With PBE, we obtain for Mg3CdTe4 (P-43m) (+1.12% shear strain between [001] and [110]) a calculated min. direct gap of 1.737 eV. In the lab, Mg3CdTe4 (alloy, F-43m) shows a band gap of 2.8 eV (film).